DFT results

Formula	Symmetry	observed	Method	V/N [A^3/atom]
KBaBiI6	P312, #149	-	DFT-LDA	45.6
KTaO3	Pm-3m	volume = 12.69 Å³/atom (298 K, diffraction)	vdW-DF-C09	12.7